{"formula": "tetragonal Cs₂Pb₂Cl₃Br₃", "sg": "#115", "case": "ε_biax = +3% in the (001) plane", "xc": "PBEsol", "electron band mass [m_0]": 0.27}
{"formula": "L12 Pd₃Sn", "sg": "#221", "case": "uniaxial [111] strain of -0.5%", "xc": "PBE", "remark": "without LO-TO splitting", "highest phonon wavenumber at q = 0 (without LO–TO splitting) [1/cm]": 188}
{"formula": "trigonal PdAgNiIn", "sg": "#156", "xc": "PBE", "density of states within about 0.2 eV of the Fermi energy [states/eV per atom]": 0.617, "average electron speed at the Fermi level [10⁵ m/s]": 4.655}
{"formula": "rhombohedral PtFe", "sg": "#166", "case": "(0001)-plane biaxial strain: -3%, cell clamped out of plane", "xc": "PBEsol", "remark": "not the ground state", "density of states within about 0.4 eV of the Fermi energy [states/eV per atom]": 1.208, "maximum atom-resolved spin moment [Bohr magnetons]": 2.140, "⟨σ∥⟩ (tension positive) [GPa]": -19.57, "expt.": "unstrained PtFe (CuAuI type, P4/mmm): ordered moment = 2.8 μB (for Fe, 300 K, ordered, moment parallel to c, neutron diffraction)"}
{"formula": "tetragonal Nb₂Ti₃N₅", "sg": "#139", "case": "uniaxial [100] strain of +3%", "xc": "PET-OMat-S (machine-learned potential)", "volume per atom [Å³/atom]": 10.4}
{"formula": "tetragonal MgSn₂ZnO₄", "sg": "#99", "xc": "LDA", "remark": "doubtful: it includes the strain energy of another functional's geometry", "formation energy from the elements [eV/atom]": -1.75}
{"formula": "orthorhombic Cu₂TaNbS₆", "sg": "#26", "case": "uniaxial [010] strain of -0.8%", "xc": "PBE", "strain-induced change in total energy [meV/atom]": 0.231, "applied uniaxial stress (σ > 0 for tension) [GPa]": -0.396}
{"formula": "tetragonal ScGaAlN₃", "sg": "#107", "case": "ε_biax = -1% in the (001) plane", "xc": "PBEsol", "lattice constant a [Å]": 3.018, "length of lattice vector c [Å]": 12.73, "D_calc [g/cc]": 5.263, "average nearest-neighbor distance ⟨dNN⟩ [Å]": 2.038, "shortest Sc–neighbor distance in the first coordination shell [Å]": 2.136, "largest Sc–ligand distance in the first coordination shell [Å]": 2.208}
{"formula": "TiCl2", "case": "sheet", "xc": "PBE", "WF [eV]": 4.15}
{"formula": "orthorhombic CoCuSn₈", "sg": "#21", "xc": "MACE-MPA-0 (machine-learned potential)", "bulk elastic modulus [GPa]": 56}
{"formula": "rutile TiO2", "sg": "P42/mnm", "case": "-0.8% uniaxial strain along [001]", "xc": "r2SCAN", "remark": "doubtful", "electron band mass [m_0]": 0.87, "expt.": "unstrained TiO2 (anatase, I41/amd): electron mass = 1 m_e (approximate)"}
{"formula": "cubic AgAl₅Se₈", "sg": "#216", "case": "ε_biax = -1.5% in the (001) plane", "xc": "PBE", "harmonic mean of the directional hole effective masses [m_0]": 0.707, "strain-induced change in total energy [meV/atom]": 1.557, "⟨σ∥⟩ (tension positive) [GPa]": -0.748}
{"formula": "orthorhombic TiIr₃O₈", "sg": "#65", "case": "uniaxial [001] strain of +2%", "xc": "SCAN", "density of states within about 0.4 eV of the Fermi energy [states/eV per atom]": 0.399}
{"formula": "tetragonal HfCoNiSi₂", "sg": "#131", "xc": "PBEsol", "density of states within about 0.4 eV of the Fermi energy [states/eV per atom]": 0.647, "electron spin polarization in an energy window around EF [%]": 1.00, "maximum atom-resolved spin moment [Bohr magnetons]": 0.244, "energy per atom referenced to the P4/nmm atomic arrangement [meV/atom]": 20.84}
{"formula": "orthorhombic Nb₃Mo₃PtAl", "sg": "#25", "case": "(100)-plane biaxial strain: -2.25%, cell clamped out of plane", "xc": "PET-MAD-S 1.6 (machine-learned potential)", "strain-induced change in total energy [meV/atom]": 24.03, "⟨σ∥⟩ (tension positive) [GPa]": -11.01}
{"formula": "AgInSe2", "sg": "R-3m", "xc": "r2SCAN", "remark": "doubtful: it includes the strain energy of another functional's geometry", "formation energy from the elements [eV/atom]": -0.45, "expt.": "AgInSe2 (I-42d): formation enthalpy = -241.8 kJ/mol"}
{"formula": "pyrochlore-type scandium pyrosilicate", "case": "at 6 GPa", "xc": "PBEsol", "lowest ω_opt(Γ) (< 0 if imaginary) [1/cm]": 56.13, "direction-averaged optical dielectric constant": 4.438, "static refractive index n(0) averaged over directions": 2.107, "Δn (ne − no)": 0.000, "expt.": "Sc2Si2O7 (thortveitite, C2/m) at ambient pressure: refractive index = 1.756 (single crystal, at 589 nm, least principal value)"}
{"formula": "orthorhombic HfF₂I₂", "sg": "#65", "case": "at 1 GPa", "xc": "HSE06@PBE", "calculated direct gap Eg,dir [eV]": 2.886}
{"formula": "trigonal Hf₅S₆Se₄", "sg": "#156", "case": "ε_biax = -2% in the (0001) plane", "xc": "PBE+D3(BJ)", "relative change in the (0001) interplanar spacing [%]": 0.800}
{"formula": "orthorhombic TaNbO₅", "sg": "#31", "case": "uniaxial [001] strain of -1.5%", "xc": "PET-MAD-S 1.6 (machine-learned potential)", "volume per atom [Å³/atom]": 13.8}
{"formula": "orthorhombic InBPSb", "sg": "#25", "xc": "PBE", "D_calc [g/cc]": 5.251, "average nearest-neighbor distance ⟨dNN⟩ [Å]": 2.223, "lattice constant a [Å]": 3.264, "b-axis length [Å]": 4.030, "length of lattice vector c [Å]": 6.691, "average nearest-neighbor distance at the 4-coordinate B site [Å]": 2.168}
{"formula": "Bi2Te3-type diindium tritelluride", "xc": "rev-vdW-DF2", "volume per atom [Å³/atom]": 30.8, "expt.": "In2Te3 (F-43m): volume = 35.18 Å³/atom (diffraction)"}
{"formula": "rhombohedral LiBiCl₆", "sg": "#148", "case": "uniaxial [0001] strain of -1%", "xc": "HSE06+D3(BJ)", "calculated direct gap Eg,dir [eV]": 1.760}
{"formula": "ReSSe", "sg": "P-1", "case": "-2% biaxial strain in the (001) plane", "xc": "LDA", "harmonic mean of the directional hole effective masses [m_0]": 0.913}